Cs2MnV2O6Cl2 (Cmm2); r2SCAN+U; theoretical minimum direct band gap: 2.28 eV
henmilite (Ca2Cu[B(OH)4]2(OH)4) (P-1); r²SCAN; theoretical minimum direct band gap: 2.02 eV
YCuZrS4 (Imma); r²SCAN; theoretical minimum direct band gap: 0.14 eV
Mg2MoO4 (P4122); r2SCAN+U; theoretical minimum direct band gap: 1.79 eV
WOCl4 (I4); r2SCAN+rVV10; theoretical minimum direct band gap: 2.25 eV; theoretical electronic band gap E_g with SOC included: 2.07 eV
MnSe3O9 (Cc); r2SCAN+U; theoretical minimum direct band gap: 2.24 eV
fergusonite LuNbO4 (C2/c); r²SCAN; theoretical minimum direct band gap: 4.18 eV
AgS2O7 (P-1); r²SCAN; theoretical minimum direct band gap: 0.61 eV
Ga2AlTe3 (C2/m); r2SCAN+rVV10; theoretical minimum direct band gap: 1.59 eV; theoretical electronic band gap E_g with SOC included: 1.49 eV
Ag2P3 (C2/m); r²SCAN; theoretical minimum direct band gap: 1.16 eV
YInF6 (Fm-3m); r²SCAN; theoretical minimum direct band gap: 6.89 eV
SrLaMgNbO6 (I-4); r²SCAN; theoretical minimum direct band gap: 4.08 eV
Ba3SrTa2O9 (P63/mmc); r²SCAN; theoretical minimum direct band gap: 4.47 eV; theoretical electronic band gap E_g with SOC included: 4.40 eV
YbBi2O4Br (P4/mmm); r²SCAN; theoretical minimum direct band gap: 0.90 eV; theoretical electronic band gap E_g with SOC included: 0.80 eV
ZnMn(CO3)2 (R-3); r2SCAN+U; theoretical minimum direct band gap: 4.02 eV
RbLiCrO4 (P31c); r²SCAN; theoretical minimum direct band gap: 3.32 eV
ZnAlCrO4 (Imma); r2SCAN+U; theoretical minimum direct band gap: 3.60 eV
Ca2Mn2O5 (Pbam); r2SCAN+U; theoretical minimum direct band gap: 2.21 eV
FeP2O6 (C2/c); r2SCAN+U; theoretical minimum direct band gap: 3.28 eV
Cs5TlCl6 (C2/m); r2SCAN+rVV10; theoretical minimum direct band gap: 5.03 eV; theoretical electronic band gap E_g with SOC included: 4.56 eV
BaYAuTe3 (Cmcm); r2SCAN+rVV10; theoretical minimum direct band gap: 1.12 eV; theoretical electronic band gap E_g with SOC included: 0.69 eV
TeO2 (C2); r²SCAN; theoretical minimum direct band gap: 3.52 eV; theoretical electronic band gap E_g with SOC included: 3.40 eV; vs experiment: TeO2 (P41212): optical gap = 3.5 eV; TeO2 (alpha-TeO2 (paratellurite), P41212): smallest direct gap = 3.79 eV (powder, diffuse reflectance spectroscopy)
2H delafossite AuAlO2; r²SCAN; theoretical minimum direct band gap: 2.15 eV; theoretical electronic band gap E_g with SOC included: 0.93 eV
CoInTiS3 (P21/m); r2SCAN+rVV10; theoretical minimum direct band gap: 0.60 eV